{"compound": "L12 YAl3", "space_group": "Pm-3m", "method": "r2SCAN", "r2SCAN resistivity of a square wire of width 8 nm at 300 K [uOhm cm]": 29.5}
{"compound": "potassium borohydride (KBH4)", "space_group": "R3m", "method": "r2SCAN", "remark": "without LO-TO splitting", "highest Γ-point phonon frequency [cm⁻¹]": 2411, "measured": "KBH4 (rock salt type, face-centred cubic, Fm-3m): highest zone-centre phonon 2305 cm⁻¹ (powder, Raman spectroscopy)"}
{"compound": "CaLi4Sb2", "space_group": "P63/mmc", "system": "temperature: 600, bands: hse06, doping: 20", "method": "r2SCAN's bands fitted to HSE06's (with spin-orbit coupling)", "HSE06+SOC band gap of the bands used (negative for band overlap) [eV]": 0.74}
{"compound": "BiCdClSe2", "space_group": "C2/m", "method": "r2SCAN+rVV10", "static dielectric constant ε_0": 29.5}
{"compound": "Pt2RbSe3", "space_group": "R-3m", "method": "derived from G0W0@r2SCAN", "calculated absolute deviation of the G₀W₀ quasiparticle gap from 2.3 eV [eV]": 0.55}
{"compound": "CS3Sc4", "space_group": "R-3m", "method": "r2SCAN", "ΔE_f [eV per atom]": -1.82}
{"compound": "ternary skutterudite Rh2Ge3S3", "space_group": "R-3", "method": "r2SCAN with independent particles and HSE06's gap", "theoretical maximum solar cell efficiency for a film 50 nm thick [%]": 11.5}
{"compound": "wurtzite magnesium telluride", "method": "r2SCAN+rVV10", "largest squared coupling factor of the longitudinal thickness mode [%]": 1.7, "maximum longitudinal piezoelectric strain coefficient [pC/N]": 7.3, "largest e_33 over all crystal orientations [C/m2]": 0.26, "highest e31,f of a substrate-clamped film [C/m2]": 0.24, "maximum piezoelectric voltage constant g_33 [mV m/N]": 105.9, "maximum piezoelectric energy-harvesting FOM (e31,f)²/(ε_0ε_r) [GPa]": 0.9}
{"compound": "AsCaNa", "space_group": "P4/nmm", "method": "HSE06", "calculated band-gap energy [eV]": 1.60}
{"compound": "AgBr4", "space_group": "R-3m", "method": "r2SCAN", "transparency bandwidth above the lowest plasmon energy [eV]": 0.62, "photon-energy span of the hyperbolic band [eV]": 0.77, "chroma": 8, "CIE 1976 lightness (L*)": 53, "colour coordinate a*": -7, "CIELAB b*": -4}
{"compound": "B2Ir2Nb", "space_group": "Cc", "method": "r2SCAN", "cell volume per atom [A^3/atom]": 11.5}
{"compound": "tetragonal strontium titanate", "space_group": "I4/mcm", "method": "r2SCAN", "highest hole effective mass in any crystal direction [m_e]": 2.38, "splitting between the top two valence bands at the VBM [eV]": 0.00, "minimum energy separation to the next conduction band for states near the CBM [eV]": 0.00, "smallest separation ΔE_min to the next band for near-edge hole states [eV]": 0.00}
{"compound": "MgCd(SeCN)4", "space_group": "P-1", "method": "r2SCAN, of the electrons alone, at long wavelengths", "RI": 1.901, "optical birefringence": 0.428}
{"compound": "SrHgO2", "space_group": "R-3m", "method": "r2SCAN", "r2SCAN electronic dielectric constant": 3.55}
{"compound": "CdAs2", "space_group": "I4122", "method": "r2SCAN, on the structure from r2SCAN+rVV10", "high-frequency dielectric constant calculated with r2SCAN": 12.46, "measured": "electronic permittivity 10 (high-frequency reflectivity)"}
{"compound": "CaSiTc", "space_group": "P4/nmm", "method": "r2SCAN+rVV10", "remark": "the magnetic order is undecided", "maximum atomic magnetic moment μ_max [μB]": 0.72, "magnetisation μ_0M [T]": 0.00, "absolute value of the spin polarization at E_F [%]": 0.0, "lowest energy among non-FM spin configurations, referenced to FM [meV per magnetic atom]": -1}